cubic Ti3ScN4 in Pm-3m; PBEsol; smallest principal value of the phonon-limited resistivity tensor at 300 K 15.56 micro-ohm cm; ratio of the largest to the smallest principal resistivity 1.00; electron-phonon resistivity at 77 K in the Ziman approximation 1.07 micro-ohm cm; temperature coefficient of the phonon-limited resistivity at 300 K 0.446 % per K; Drude relaxation time at 300 K 6.6 fs; PBEsol plasma energy 6.88 eV [experiment: Ti0.75Sc0.25N (alloy, Fm-3m): plasma energy = 6.7 eV (film, spectroscopic ellipsometry)]